First-principles data

[DFT-r2SCAN] orthorhombic Au2Ga2SeTe3 (Pmm2), P = 4.5 GPa: volume = 22 Å3/atom
[DFT-PBE] 2H-SiGe: volume = 22 Å3/atom
[DFT-PBE] CdSb-type zinc monoarsenide, uniaxial strain ε = +1.2% along [010]: volume = 20 Å3/atom [experimental value: unstrained ZnAs (Pbca): volume = 19.49 Å³/atom (300 K, diffraction)]
[DFT-PBE] tetragonal MoWO5 (I4mm), P = 3 GPa: volume = 18 Å3/atom
[DFT-PBE] monoclinic HfZrNb2O8 (C2/m): volume = 12 Å3/atom
[DFT (LDA)] Nd2CuO4 (I4/mmm): volume = 12 Å3/atom [experimental value: volume = 13.57 Å³/atom (293 K, diffraction)]
[PET-OMat-S (machine-learned potential)] tetragonal Na3AsSe4 (P-42_1c), (001) plane strained biaxially by +0.75%: volume = 26 Å3/atom
[vdW-DF2] monoclinic Nb2S3Se (Pm): volume = 22 Å3/atom
[DFT-PBE] face-centered cubic gold: volume = 18 Å3/atom [experimental value: volume = 16.96 Å³/atom (diffraction)]
[DFT-PBEsol] rhombohedral GeSi5C2 (R3m): volume = 14 Å3/atom
[PET-OMAD-S (machine-learned potential)] tetragonal Li4NbO4 (I4/m), P = 4 GPa: volume = 10 Å3/atom
[DFT (LDA)] rhombohedral ScSbSe2Te (R3m): volume = 26 Å3/atom
[MACE-MPA-0 (machine-learned potential)] Ge2ZrNbO6 (Amm2): volume = 15 Å3/atom
[r2SCAN+rVV10] W2SeTe3 (P3m1), P3m1 order with 20% unlike pairs: volume = 24 Å3/atom
[PET-OMAD-S (machine-learned potential)] orthorhombic WMoO6 (Pmma): volume = 14 Å3/atom
[DFT-PBEsol] rhombohedral Al2PSb (R3m), (0001) plane strained biaxially by -1%: volume = 24 Å3/atom
[LAK] tetragonal SrIBr (strontium bromide iodide) (P4/nmm), P = 1.5 GPa: volume = 38 Å3/atom
[SevenNet-0 (machine-learned potential)] orthorhombic SnSiO4 (Cmmm), (001) plane strained biaxially by +2%: volume = 11 Å3/atom
[DFT-r2SCAN] ZrSi4CGe4 (Imm2): volume = 20 Å3/atom
[SevenNet-l3i5 (machine-learned potential)] tetragonal Pb3Sn2O7 (I4/mmm), P = 5 GPa: volume = 14 Å3/atom
[r2SCAN+rVV10+SOC] PbZnSeTe (R3m): volume = 32 Å3/atom
[DFT-PBEsol] trigonal InB2As2P (P3m1): volume = 17 Å3/atom
[PBE+D3] orthorhombic Cd2ZnSTe2 (Imm2), (001) plane strained biaxially by -2%: volume = 29 Å3/atom
[PET-OMat-S (machine-learned potential)] hexagonal Ni2Co3Al5 (P-6m2): volume = 13 Å3/atom